Simulation summary

dolomite CaMg(CO3)2 (R-3); BLYP; formation energy from the elements: -2.2 eV atom⁻¹; vs measured: formation enthalpy = -2326.3 kJ/mol, or -2.411 eV/atom (dolomite, 298 K)
hexagonal dinickel phosphide (P-62m); r2SCAN+D3; spin moment per Ni atom: 0.00 μ_B
monoclinic Sr2InNbO6 (strontium indium niobium oxide) (P21/c); PBE+D3; length of lattice vector a: 5.736 angstrom; length of lattice vector b: 5.789 angstrom; lattice parameter c: 9.957 angstrom; β angle: 125.26 °; vs measured: a = 5.733, b = 5.748 Å (X-ray powder diffraction, on the paper's own axes)
rock-salt europium sulphide; vdW-DF2; B0: 48 GPa; vs measured: bulk modulus = 61.5 GPa (NaCl-type (B1), X-ray diffraction under pressure)